Computed values

HgO (mercuric oxide) [Ama2, No. 40] by rev-vdW-DF2 -> formation energy -0.36 eV/atom; vs observed: HgO (yellow, Pnma): formation enthalpy = -90.46 kJ/mol (298 K)
LiCuZnTe2 [P-4m2] by HSEsol -> net magnetic moment 0.00 μB/atom
F2Mn3O2 [Imma, No. 74] by r2SCAN+U -> density 4.33 g/cm³, energy above competing phases 65 meV/atom
Fe3AlO6 [Pna21] by DFT (r2SCAN) -> formation energy -2.05 eV/atom
FeS (iron(II) sulfide) [P4_2/mnm, No. 136] by DFT (r2SCAN) -> volume 18.8 Å³/atom; vs observed: FeS (P-62c): volume = 15.10 Å³/atom (diffraction)
FGe2Sr2 [C2/m, No. 12] by DFT (r2SCAN) -> volume 24.5 Å³/atom
InPtY [P-62m, No. 189] by DFT (r2SCAN) -> bulk modulus 110 GPa
Ag2O10S3 [C2, No. 5] by hybrid DFT (HSE06) -> theoretical least direct gap 5.09 eV
cubic barium stannate [Pm-3m, No. 221] by hybrid DFT (HSE06) -> formation energy -2.25 eV/atom
Cl3LiV [P6_322, No. 182], double counting: following, kelvin: 600 by PBEsol+DMFT at 600 K, paramagnetic -> gap of the paramagnet by DMFT 2.6 eV, paramagnet's largest lasting local moment along one axis by DMFT 2.9 μB, largest instantaneous local moment along one axis by DMFT 3.01 μB
YCd2As [P4/mmm] by DFT (r2SCAN) -> density 6.78 g/cm³, energy above competing phases 133 meV/atom, cohesive energy 3.06 eV/atom, states at Fermi level 0.22 per eV per atom
LaInS3 [Pnma] by DFT-PBE -> formation energy -1.36 eV/atom
AuCl2Li [P4_2/mcm, No. 132] by r2SCAN+rVV10 -> density 4.56 g/cm³, energy above competing phases 135 meV/atom, cohesive energy 3.11 eV/atom
Cl4MnNa2 [Pbam, No. 55] by r2SCAN+U -> density 2.55 g/cm³, energy above competing phases 8 meV/atom; vs observed: density = 2.54 g/cm³ (Sr2PbO4 type, single crystal, X-ray density)
Cl4CsLi2Tl [I422, No. 97] by DFT (r2SCAN) -> volume 26.4 Å³/atom
B2BaBe2O6 [C2/c, No. 15] by DFT (r2SCAN) -> formation energy -2.88 eV/atom
Cl6LiMnRu [P312, No. 149] by r2SCAN+U+rVV10 -> net magnetic moment 0.00 μB/atom
PbFCl-type EuOCl [P4/nmm] by DFT-PBE -> density 6.18 g/cm³, energy above competing phases -83 meV/atom, cohesive energy 4.76 eV/atom, states at Fermi level 1.78 per eV per atom; vs observed: density = 6.42 g/cm³
Co5Li2O8 [C2/m, No. 12] by r2SCAN+U -> volume 8.8 Å³/atom
AlNb3O6 [P6_3/mcm, No. 193] by DFT-PBEsol -> net magnetic moment 0.00 μB/atom
MnRh5Sc2Ti2 [R-3m, No. 166] by DFT (r2SCAN) -> net magnetic moment 0.51 μB/atom
V2O5 (vanadium pentoxide) [C2/m, No. 12] by r2SCAN+rVV10 -> density 3.40 g/cm³, energy above competing phases 60 meV/atom, cohesive energy 5.89 eV/atom; vs observed: V2O5 (orthorhombic, Pmmn): density = 3.36 g/cm³, cohesive energy = 3802 kJ/mol (atomization energy at 0 K)
Cs2CuS4V [Fddd, No. 70] by r2SCAN+rVV10 -> hole mass in the heaviest direction 42.34 mₑ, density-of-states mass of the holes 6.36 mₑ, holes' distance to the next band at their edge 0.04 eV, holes' least distance to the next band, among the states near their edge 0.00 eV
Ag3CuF6 [R-3, No. 148] by r2SCAN+rVV10 -> theoretical least direct gap 0.73 eV
SrCaTe2 [Pnma] by DFT-PBE -> theoretical least direct gap 1.72 eV
L10 FePt [P4/mmm] by r2SCAN with spin-orbit coupling in second variation -> orbital moment of the most magnetic atom in r2SCAN 0.057 μB
AuBeSc [P6_3/mmc, No. 194], no spin by DFT (r2SCAN) -> volume 16.1 Å³/atom
β-lithium iron phosphate by r2SCAN+U -> theoretical band gap 3.51 eV
Ba2EuBiO6 [Fm-3m] by r2SCAN+rVV10 -> theoretical band gap 0.29 eV
F6HfPb [P2_1/m, No. 11] by DFT (r2SCAN) -> volume 13.6 Å³/atom
Eu2O7P2 [C2/m, No. 12] by r2SCAN+rVV10 -> density 4.99 g/cm³, cohesive energy 5.82 eV/atom
Cs2SiF6 [Fm-3m] by DFT (r2SCAN) -> electronic permittivity by r2SCAN 1.97